Computed values

Ni3InSn2 (#191) / SG4 / density of states within about 0.2 eV of the Fermi level 0.372 states/eV per atom / shear modulus (Hill average) 59.54 GPa / Young's modulus (Hill average) 154.7 GPa / elastic constant C11 204.3 GPa / elastic constant C12 101.6 GPa / elastic constant C13 73.31 GPa
MnHgS2 (#26) / PBEsol (remark: not the ground state) / lowest optical phonon at the zone centre (negative if imaginary) 23.34 cm⁻¹
Zr2Ga (#140) / MACE-MPA-0 (machine-learned potential) / energy of formation -0.5 eV per atom [measured: formation enthalpy -160.2 kJ/mol (powder, high-temperature direct synthesis calorimetry)]
SrGeTa2O8 (#12) / r2SCAN / density 5.997 g/cm³ / mean distance to the nearest neighbour 1.901 Å / lattice constant a 8.664 Å / lattice constant b 5.801 Å / lattice constant c 7.166 Å / β of the conventional cell 91.48 °
Sc2Ru4ZnGa (#123) / optB88-vdW / density of states within about 0.2 eV of the Fermi level 1.090 states/eV per atom
InAg (#194) / HSE06 / lowest optical phonon at the zone centre (negative if imaginary) 84.52 cm⁻¹
Cu3Ge (#123), at the lattice parameters of Pd3Ge / r²SCAN+SOC / density of states within about 0.4 eV of the Fermi level 0.344 states/eV per atom
InGaAl4P2As4 (#8) / r²SCAN+D3(BJ)-ATM / calculated smallest direct gap 2.090 eV
Al6P5As (#115) / GFN1-xTB (tight binding) / shear modulus (Hill average) 36.15 GPa / Young's modulus (Hill average) 92.42 GPa / elastic constant C11 125.2 GPa / elastic constant C12 29.56 GPa / elastic constant C13 53.52 GPa / elastic constant C33 101.3 GPa
NbRu3 (#25) / LDA / calculated band gap 0.0 eV [measured: NbRu3 (phase not stated): band gap 0 eV (a metal, no gap)]
LaPtSi2 (#166) / PBEsol / calculated band gap 0.0 eV
PbCu2SiSe2Te2 (#5) / HSE06 / calculated band gap 1.4 eV
AlB3As2P2 (#42) / LDA / volume 14 Å³ per atom
Mg2C3 (C2/m), +3.6% uniaxial strain along [001] / r2SCAN / calculated smallest direct gap 2.175 eV
NiPtF6 (#148) / PBEsol (remark: without LO-TO splitting) / top optical phonon 556 cm⁻¹
ZnTe (#156) / CHGNet 0.3.0+D3(BJ) (machine-learned potential) (remark: without LO-TO splitting) / top optical phonon 163 cm⁻¹ [measured: ZnTe (zinc blende, F-43m): highest zone-centre phonon 177 cm⁻¹ (single crystal, 300 K, off-resonance Raman)]
Sc2InAlN4 (#99), under biaxial strain of +2.25% in the (001) plane, other dimensions fixed / r2SCAN / calculated smallest direct gap 0.859 eV
Ca2TeI2 (R-3m) / AK13 / calculated band gap 3.8 eV
Zr2PdAl3 (#166) / r²SCAN+SOC / volume 17 Å³ per atom
CaCuIn2 (Cmcm) / HSE06 / density of states within about 0.2 eV of the Fermi level 0.267 states/eV per atom
Sc3N2 (#164), (0001) in-plane biaxial strain of +1.5% / PBEsol / lowest optical phonon at the zone centre (negative if imaginary) 150.8 cm⁻¹
Ba3B2Ti3O12 (#189), (0001) in-plane biaxial strain of +0.8% / PBEsol / calculated band gap 2.3 eV
AuAl (#62) / r2SCAN / volume 17 Å³ per atom
Bi2S3 (R-3c), +1.6% uniaxial strain along [0001] / SOGGA / volume 27 Å³ per atom [measured: unstrained Bi2S3 (Pnma): volume 24.91 Å³/atom (diffraction)]
Ti2Mo2S5Se3 (#156) / LDA / density of states within about 0.4 eV of the Fermi level 0.294 states/eV per atom
WIrTiAl (#216) / r2SCAN / net moment 0.4 μB per atom
Sr2HgO2Cl2 (#12), (001) in-plane biaxial strain of -0.5% / HSE06 / calculated smallest direct gap 5.406 eV
AgCuHgPbSe4 (#82) / r2SCAN / volume 27 Å³ per atom
Y6WO12 (#148), (11-20) in-plane biaxial strain of -3% / r2SCAN / static permittivity 21
W4C3 (#160) / r2SCAN / energy of formation 0.1 eV per atom
Y3GaO6 (#36), under an applied pressure of 8 GPa / DD-r²SCANH+SOC / calculated smallest direct gap 6.982 eV [measured: Y3GaO6 (Cmc21) at ambient pressure: band gap 5.49 eV (powder, UV-visible absorption)]
In2GaAlAs4 (#38) / PBEsol / energy of formation -0.3 eV per atom